DFT results

aluminum arsenide, Se on the As site, 1 in 16 by DFT-HSE06 => theoretical largest gap near E_F 1.968 eV, theoretical energy separation between the highest filled and lowest empty states 0.000 eV [measured: undoped AlAs (F-43m): band gap = 2.2 eV (298 K)]
cubic lithium bismuthide in Fm-3m by DFT-r2SCAN => theoretical largest gap near E_F 0.761 eV, theoretical energy separation between the highest filled and lowest empty states 0.761 eV [measured: band gap = 0.7 eV (thermal gap)]
yttrium tantalate in P2_1, N on the O site (site 2 of 4), 1 in 16 by HSE06@PBE => theoretical largest gap near E_F 2.452 eV, theoretical energy separation between the highest filled and lowest empty states 2.292 eV, total spin magnetic moment of the cell 1 μ_B, largest on-site spin moment 0.238 μ_B [measured: undoped YTaO4 (phase not stated): optical gap = 5.2 eV (luminescence excitation spectrum)]
lithium sulfide in Immm, neutral S interstitial, under +3.6% of biaxial strain in the (110) plane, 24-atom cell by DFT-PBE => theoretical largest gap near E_F 2.158 eV, theoretical energy separation between the highest filled and lowest empty states 2.158 eV
rutile GeO2 in P42/mnm, In substituting for Ge, 1 in 8 by DFT-PBE => theoretical largest gap near E_F 0.840 eV, theoretical energy separation between the highest filled and lowest empty states 0.000 eV [measured: undoped GeO2 (rutile, P42/mnm): band gap = 4.6 eV (single crystal, spectroscopic ellipsometry)]
InAlBN3 in Cm, neutral B-on-Al antisite (site 2 of 2), 36-atom cell by HSE06@PBE => theoretical largest gap near E_F 1.970 eV, theoretical energy separation between the highest filled and lowest empty states 1.970 eV
GeSi13 in R3m by HSEsol (remark: doubtful: the k-points may have missed a band edge, or a crossing of bands) => theoretical largest gap near E_F 1.187 eV, theoretical energy separation between the highest filled and lowest empty states 1.187 eV
ilmenite-type LiNbO3 in R-3, neutral Nb vacancy, 40-atom cell by DFT-PBEsol => theoretical largest gap near E_F 2.621 eV, theoretical energy separation between the highest filled and lowest empty states 0.000 eV [measured: undoped LiNbO3 (R3c): band gap = 4.0 eV (approximate value)]
GeSi9 in R3m, P on the Si site (site 4 of 9), 1 in 27 by DFT-PBE => theoretical largest gap near E_F 0.460 eV, theoretical energy separation between the highest filled and lowest empty states 0.000 eV
MgZnF4 in Cmmm, Li substituting for Zn, 1 in 4 by DFT-PBE => theoretical largest gap near E_F 5.462 eV, theoretical energy separation between the highest filled and lowest empty states 0.000 eV
SnGe2N4 in P2_1/m, neutral Sn vacancy, 28-atom cell by DFT (LDA) (remark: doubtful) => theoretical largest gap near E_F 0.559 eV
SnTiS4 in P-3m1, under -1.2% of biaxial strain in the (0001) plane by PBE+D3(BJ) => theoretical largest gap near E_F 0.235 eV, theoretical energy separation between the highest filled and lowest empty states 0.235 eV
MoWSTe3 in P3m1 by PBE0 => theoretical largest gap near E_F 1.379 eV, theoretical energy separation between the highest filled and lowest empty states 1.379 eV
Bi4O4Cl3Br in Amm2, neutral Bi vacancy (site 2 of 3), 24-atom cell by DFT (LDA) => theoretical largest gap near E_F 2.426 eV, theoretical energy separation between the highest filled and lowest empty states 0.000 eV
Zn4CdMgO6 in P1 by DFT-HSE06 => theoretical largest gap near E_F 2.453 eV, theoretical energy separation between the highest filled and lowest empty states 2.453 eV
Ga3InS4 in P3m1 by PBE+rVV10L => theoretical largest gap near E_F 1.245 eV, theoretical energy separation between the highest filled and lowest empty states 1.245 eV
Na2LiN3O6 in Cm, neutral O vacancy (site 1 of 2), 24-atom cell by DFT-PBEsol => theoretical largest gap near E_F 1.361 eV, theoretical energy separation between the highest filled and lowest empty states 0.594 eV
Al2GaN3 in P3m1, S on the N site (site 5 of 6), 1 in 24 by DFT-PBE (remark: doubtful: the moment doesn't fit the electron count, so bands are partly filled on this k-mesh) => theoretical largest gap near E_F 2.024 eV, theoretical energy separation between the highest filled and lowest empty states 0.000 eV [measured: Al2GaN3 (alloy, P63mc): band gap = 4.87 eV (film, optical transmittance and reflectance)]
GeSi5N8 in Pm by HSEsol => theoretical largest gap near E_F 5.542 eV, theoretical energy separation between the highest filled and lowest empty states 5.542 eV
Mg2LaTe3F in P-6m2, neutral F vacancy, under +1.6% of biaxial strain in the (0001) plane (on the ordered crystal's own axes), 28-atom cell by HSE06+D3(BJ) => theoretical largest gap near E_F 0.927 eV, theoretical energy separation between the highest filled and lowest empty states 0.429 eV, total spin magnetic moment of the cell 0.998 μ_B, largest on-site spin moment 0.110 μ_B
lithium zinc thiophosphate in I-4 by DFT-HSE06 => theoretical largest gap near E_F 3.904 eV, theoretical energy separation between the highest filled and lowest empty states 3.904 eV [measured: band gap = 3.38 eV (powder, optical gap)]
GeSi4 in Imma, neutral Si-on-Ge antisite, 30-atom cell by DFT-r2SCAN => theoretical largest gap near E_F 0.682 eV, theoretical energy separation between the highest filled and lowest empty states 0.682 eV [measured: Si0.8Ge0.2 (alloy, amorphous): optical gap = 1.62 eV (film, hydrogenated (a-Si1-xGex:H), glow discharge)]
sodium yttrium fluoride in R-3m, O on the F site (10-fold site), 6.25% O by HSE06@PBE => theoretical largest gap near E_F 4.859 eV, theoretical energy separation between the highest filled and lowest empty states 3.391 eV, total spin magnetic moment of the cell 1 μ_B, largest on-site spin moment 0.467 μ_B
Ga2TeSe in P-6m2 by HSE06@PBE => theoretical largest gap near E_F 0.799 eV, theoretical energy separation between the highest filled and lowest empty states 0.799 eV [measured: GaTe0.5Se0.5 (alloy, monoclinic, C2/m): band gap = 1.8 eV (nanostructure, photoluminescence)]